* tetragonal EuC<sub>2</sub> [I4/mmm], (001) biaxial strain, ε = +2%: PET-OMat-S (machine-learned potential) (remark: without LO-TO splitting) highest phonon wavenumber at q = 0 (without LO–TO splitting) 1756 1/cm [experiment: unstrained EuC2 (C2/c): highest zone-centre phonon 1837 cm⁻¹ (powder, Raman)]
* orthorhombic AsNbO<sub>4</sub> [Cmc2<sub>1</sub>]: PBEsol (remark: without LO-TO splitting) highest phonon wavenumber at q = 0 (without LO–TO splitting) 880 1/cm
* orthorhombic Ca<sub>4</sub>NPTe [Cmcm]: PET-OMAD-S (machine-learned potential) (remark: without LO-TO splitting) highest phonon wavenumber at q = 0 (without LO–TO splitting) 499 1/cm
* cubic RhHfLiSi [F-43m]: LDA (remark: without LO-TO splitting) highest phonon wavenumber at q = 0 (without LO–TO splitting) 438 1/cm
* tetragonal SnZnCu<sub>2</sub>S<sub>4</sub> [P-42m], (001) biaxial strain, ε = -1.2%: PBEsol (remark: without LO-TO splitting) highest phonon wavenumber at q = 0 (without LO–TO splitting) 327 1/cm [experiment: unstrained SnZnCu2S4 (I-4): highest zone-centre phonon 352 cm⁻¹ (single crystal, polarised Raman scattering)]
* orthorhombic InPdTa [Cmcm]: PBEsol (remark: without LO-TO splitting) highest phonon wavenumber at q = 0 (without LO–TO splitting) 201 1/cm
* K2RbPS4 [I-42m]: r2SCAN (remark: without LO-TO splitting) highest phonon wavenumber at q = 0 (without LO–TO splitting) 531 1/cm
* V3Mo5 [Im-3m]: PET-OMat-S (machine-learned potential) (remark: without LO-TO splitting) highest phonon wavenumber at q = 0 (without LO–TO splitting) 287 1/cm